First-principles data

* tetragonal Fe$_{2}$NiGa intermetallic in P4/mmm, No. 123: DFT-r2SCAN total magnetic moment per atom 1.39 μ_B/atom [expt.: Fe2NiGa (inverse Heusler, Hg2CuTi type, F-43m): saturation moment per atom = 1.222 μB (SQUID magnetometry)]
* SrRh in P63/mmc: DFT-r2SCAN Sr-site V$_{zz}$ 5.48 ×10²¹ V/m², asymmetry parameter η of the Sr EFG tensor 0.00, absolute value of the nuclear quadrupole coupling constant of strontium 40.4 MHz, position of the highest-frequency peak in the strontium NQR spectrum 6.74 MHz, Rh-site V$_{zz}$ 12.2 ×10²¹ V/m², asymmetry parameter η of the Rh EFG tensor 0.00